Within DFT (PBE), triclinic Si3GeN4SeO in P1 ((100) plane strained biaxially by +1.5%) is found to have a theoretical VBM–CBM gap of 3.6 eV.
Within DFT (PBE), orthorhombic WVO4 in Cmmm ((010) plane strained biaxially by -1%) is found to have a total magnetic moment per atom of 0.3 μ_B/atom.
rutile vanadium dioxide ([001] axis strained uniaxially by -2.4%) was studied in MACE-MPA-0 (machine-learned potential), where its cell volume per atom equals 10 Å³/atom. In the lab, unstrained VO2 (P42/mnm) shows a volume of 9.77 Å³/atom (diffraction).
Within DFT (PBE), monoclinic AgAu7O4 in P2/m (remark: doubtful: it includes the strain energy of another functional's geometry) is found to have an enthalpy of formation of 0.1 eV per atom.
BeZnSe2 in P3m1 (+1.5% shear strain between [1-100] and [0001]) was studied in PET-OMat-S (machine-learned potential) (remark: without LO-TO splitting), where its top zone-centre optical mode equals 495 cm^-1.
rhombohedral Mg3ZnSi2O8 in R-3m was studied in MACE-MPA-0 (machine-learned potential), where its GH equals 99.01 GPa, its VRH-averaged elastic modulus E equals 247.4 GPa, its elastic stiffness coefficient c11 equals 295.9 GPa, its elastic stiffness coefficient c12 equals 102.5 GPa, its elastic stiffness coefficient c13 equals 90.00 GPa and its elastic stiffness coefficient c33 equals 325.2 GPa.
orthorhombic Al4PAs2Sb in Pmm2 was studied in GFN1-xTB (tight binding), where its cell volume per atom equals 22 Å³/atom.
Within CHGNet 0.3.0 (machine-learned potential), B2 MnNi in Pm-3m (remark: without LO-TO splitting) is found to have a top zone-centre optical mode of 130 cm^-1.
InGaSe2 in I222 (-1% uniaxial strain along [010]) was studied in DFT (PBEsol), where its a equals 6.490 Å, its cell parameter along the b axis equals 7.660 Å, its c equals 7.818 Å, its density equals 5.853 g/cc, its ⟨dNN⟩ equals 2.657 Å and its minimum first-shell distance around Ga equals 2.443 Å.
orthorhombic cupric oxide (CuO) in Cmce was studied in rev-vdW-DF2, where its enthalpy of formation equals -0.6 eV per atom. Experimentally, CuO (C2/c) has a formation enthalpy of -156 kJ/mol, or -0.808 eV/atom (298 K, NIST-JANAF thermochemical tables).
trigonal Re2Se3Te in P3m1 was studied in rev-vdW-DF2, where its enthalpy of formation equals 0.0 eV per atom.
orthorhombic VCoAg in Imm2 was studied in DFT (PBE) (remark: doubtful), where its cell volume per atom equals 14 Å³/atom.